First-principles data

Task: estimate the r2SCAN+rVV10 result for ZrRuFeSn [F-43m].
Answer: ΔEf -0.35 eV atom⁻¹

Q: What does HISS give for TaV2SiC4 [P3m1] (under biaxial strain of +2% in the (10-10) plane)?
A: The cell volume per atom is 11.8 Å³ per atom.

Task: estimate the PBEsol result for Cs4Au2BiSb [Amm2].
Answer: cell volume per atom 41.3 Å³ per atom

Experiment gives HgTe (F-43m) a volume of 33.70 Å³/atom (diffraction).
Q: What does PBEsol+D3(BJ) give for zinc-blende HgTe?
A: The cell volume per atom is 33.3 Å³ per atom.